Simulation summary

Co2HfSi2 (space group I4/mmm) | r²SCAN | formation enthalpy: -0.69 eV atom⁻¹
Ag2SrGeS4 (space group Ama2) | r²SCAN | V/N: 22.5 Å³/atom
V2BaO6(001) surface (space group C222) | r²SCAN | surface formation energy: 0.56 J m⁻²
NaGaH3 (space group P21/c) | r²SCAN | density ρ: 2.24 g/cm^3 | energy above the convex hull of competing phases: 8 meV/atom | cohesion energy: 2.36 eV atom⁻¹
ordered Hg0.8Cd0.2Te (space group P3m1) | HSE06 (remark: without spin-orbit coupling) | computed band gap: 0.18 eV; vs expt.: Hg0.8Cd0.2Te (alloy, F-43m): band gap = 0.15 eV (295 K, standard empirical value)
Hf4Ni3As8 (space group P-4m2) | r²SCAN | incompressibility: 139 GPa
Ra3Ge4P6 (space group P2_1/m) | DD-r²SCANH with spin-orbit coupling | computed band gap: 1.25 eV
D019 Ir3W | r²SCAN+rVV10 | V/N: 14.3 Å³/atom; vs expt.: volume = 14.35 Å³/atom (diffraction)
NiCo3 (space group P6_3/mmc) | r²SCAN | incompressibility: 228 GPa
Rh2AgZn3 (space group Cmmm) | r²SCAN | density ρ: 10.16 g/cm^3 | energy above the convex hull of competing phases: -1 meV/atom | cohesion energy: 3.40 eV atom⁻¹ | Fermi-level density of states: 0.14 per eV per atom
InSiS3 (space group R-3) | HSE06 | V/N: 24.6 Å³/atom
Fe3MnMg2 (space group R-3m) | r²SCAN | V/N: 14.8 Å³/atom